Simulation summary

formula	space group	case	theory	formation enthalpy [eV per atom]	measured
Rh	Fm-3m	no spin	DFT-r2SCAN	0.00	-
GaZnAgTe$_{3}$	I-42d	-	r2SCAN+rVV10	-0.37	-
MoTa$_{18}$Ge$_{11}$	P1	spin polarization neglected	DFT-r2SCAN	-0.28	-
TiBi$_{8}$Y$_{7}$Sr$_{16}$O$_{48}$	P1	-	r2SCANh	-2.65	-
CsCl-type ZnLa	-	-	r2SCAN+rVV10	-0.32	formation enthalpy = -60 kJ/mol (give or take 0.053, at 298 K, by solution calorimetry in tin)
Y5Te2	C2/c	-	DFT-r2SCAN	-0.81	-
SnMgAsP	I2$_{1}$2$_{1}$2$_{1}$	-	HSE06+D3	-0.36	-
ZrNb5C4N2	C2/m	no spin	DFT-r2SCAN	-0.88	-
Nb$_{2}$MgB$_{6}$	P6/mmm	-	DFT-r2SCAN	-0.63	-
BiMgS2Br	C2/m	-	DFT-r2SCAN	-1.09	-
Li3MgMnN3	R-3	-	DFT-r2SCAN	-0.64	-
γ-PbGe$_{4}$O$_{9}$	-	-	DFT-r2SCAN	-1.72	-
Os$_{2}$TaTi	Fm-3m	-	r2SCAN+rVV10	-0.56	-
ordered Mg$_{0.6875}$Cd$_{0.25}$Zn$_{0.0625}$Te	I-42m	-	HSEsol	-0.87	-
HgAg$_{2}$Se$_{2}$	P2$_{1}$/c	-	r2SCAN+rVV10	-0.17	-
AuSr$_{2}$P	P2$_{1}$/m	-	r2SCAN+rVV10	-1.06	-